DFT results

Experiment gives Ta2O5 (Amm2) a band gap of 4.0 eV (powder, diffuse reflectance). Calculations on B-Ta2O5 (C2/c) with hybrid DFT (HSE06) yield a calculated least direct gap of 4.99 eV.
Calculations on CaMnBeP2 (P2_1/c) with DFT (r2SCAN) yield a density of 3.11 g/cm³, an energy above competing phases of 24 meV/atom and a cohesive energy of 4.08 eV/atom.
Calculations on Sc2Sn2O5 (P21/c) with r2SCAN+rVV10 yield a volume of 14.7 Å³ per atom.
With DFT (r2SCAN), we obtain for CoPd5Si2 (P-4) a magnetic moment of 0.00 μB per atom.
Calculations on BaMg4O5 (I-4) with DFT (r2SCAN) yield a magnetic moment of 0.00 μB per atom.
With r2SCAN+U, we obtain for YNiO2 (C2/m) a largest atomic moment of 0.94 μB, a magnetisation of 0.00 T and a lead of parallel spins over the best other order of -3.7 meV per magnetic atom.
Calculations on Mg2HfO4 (Imma) (spin-paired calculation) with DFT (r2SCAN) yield a formation energy of -3.26 eV per atom.
With r2SCAN+U+rVV10, we obtain for Bi2FePdO6 (P2_1/c) a largest atomic moment of 3.89 μB, a magnetisation of 0.00 T, a size of the spin polarisation at Fermi level of 0.00 % and a lead of parallel spins over the best other order of -95 meV per magnetic atom.
With DFT (r2SCAN), we obtain for HfV2Co (Cm) a volume of 14.6 Å³ per atom.
Calculations on Nb2Se5 (P2_1/m) with r2SCAN+rVV10 yield a formation energy of -0.86 eV per atom.
With DFT (r2SCAN), we obtain for Sc3Co4Pd2In3(001) surface (I4/mmm) (alternate slab termination) a surface energy of 1.56 J/m².
With DFT (r2SCAN), we obtain for Ti4Mo2Fe7(10-17) surface (R-3m) a work function of 3.81 eV.